DFT results

We ran DFT (r2SCAN) on the (102) facet of Ru3 Tb1 Zr2 (space group P4/mmm) and found that its surface energy is 2.25 J m⁻².
When K2Cu2ThS4 (space group C2/m) is calculated with DFT (r2SCAN), the theoretical energy band gap is 1.30 eV. When it is measured, the band gap is 2.17 eV (optical measurement).
We ran DFT (r2SCAN) on the (0001) surface of TlSbO3 (space group P-31c) and found that its surface energy is 0.04 J m⁻².
We ran DFT (r2SCAN) on Cs1 F1 O5 Ta2 (space group I-4m2) and found that its bulk modulus B_0 is 113 GPa.
We ran r²SCAN+U on Mn1 Ni37 O38 (space group R-3) and found that its G is 106 GPa and its Young modulus is 273 GPa.
When H2 O1 Zn1 (space group P3m1) is calculated with DFT (r2SCAN), the theoretical E_g^dir is 4.17 eV.
When the (010) facet of Ca1 N3 Si1 Ti4 (space group Cmcm) is calculated with RPBE, the DFT-RPBE adsorption energy E_ads of O is -1.30 eV.
When In1 Nb2 S4 Sn1 (space group P-3m1) is calculated with r²SCAN+rVV10, the volume per atom is 20.4 A^3/atom.
When Ag1 I4 Lu1 (space group P2/c) is calculated with hybrid DFT (HSE06), the net magnetization is 0.00 Bohr magnetons per atom.
We ran r²SCAN+rVV10 on ordered Tl3CdBr1.5Cl3.5 (space group Cm) and found that its bulk modulus B_0 is 20 GPa.
When Ba2 P2 Sb1 Ta1 (space group Pnma) is calculated with r²SCAN+rVV10, the formation energy per atom is -0.99 eV per atom.
We ran DFT (r2SCAN) on Ir1 Mg1 Os1 V1 (space group F-43m) and found that its net magnetization is 0.00 Bohr magnetons per atom.
When K2 Na4 O15 Sr12 (space group I4/mmm) is calculated with hybrid DFT (HSE06), the theoretical E_g^dir is 3.40 eV.
When YPd4AgHg (space group I-4m2) is calculated with DFT (r2SCAN), the ρ is 10.82 g cm⁻³, the energy relative to the most stable decomposition products is 117 meV/atom, the E_coh per atom is 3.86 eV per atom and the total density of states (TDOS) at E_F is 0.39 per eV per atom.
When copper peroxide (space group Pnnm) is calculated with r²SCAN+U+rVV10, the G is 49 GPa and the Young modulus is 131 GPa.
We ran DFT (r2SCAN) on the (100) facet of Ag2 Cu1 Ti1 (space group Pmmn) and found that its surface energy is 1.41 J m⁻².
When γ-CuI (space group F-43m) is calculated with the study of doping limits (r²SCAN, against HSE06's band edges), the p-type dopability limit above the valence band edge is -0.53 eV and the depth of the n-type pinning level below the bottom of the conduction band is 2.17 eV.
We ran RPBE on the (102) surface of Ta2Ru4SnGe (space group I41/amd) and found that its DFT-RPBE adsorption energy E_ads of O is -0.96 eV, its DFT-RPBE adsorption energy E_ads of C is 2.38 eV and its RPBE adsorption energy of C relative to that of O is 3.34 eV.
When Ag7 Al7 F32 Mo1 Rb1 (space group P1) is calculated with DFT (r2SCAN), the formation energy per atom is -2.94 eV per atom.
When Al1 B4 Hf3 (space group P-6m2) is calculated with DFT (r2SCAN), the net magnetization is 0.00 Bohr magnetons per atom.
When Ni17Ga6O26 (space group P1) (ion: Cu, by: interstitial, directions: 1) is calculated with a learned potential (on structures that it relaxed and DFT didn't), the MLIP migration barrier of interstitial Cu along the lowest-energy path is 3.21 eV.
When F1 O5 S1 Sb1 (space group P21/c) is calculated with r²SCAN+rVV10, the ρ is 3.97 g cm⁻³, the energy relative to the most stable decomposition products is -44 meV/atom and the E_coh per atom is 4.16 eV per atom.
We ran DFT (r2SCAN) on K2Na (space group P42/mnm) and found that its ρ is 0.91 g cm⁻³, its energy relative to the most stable decomposition products is 21 meV/atom, its E_coh per atom is 0.91 eV per atom and its total density of states (TDOS) at E_F is 0.71 per eV per atom.
When Ni8 Te1 Zn6 (space group P4/mmm) is calculated with DFT (r2SCAN), the bulk modulus B_0 is 156 GPa.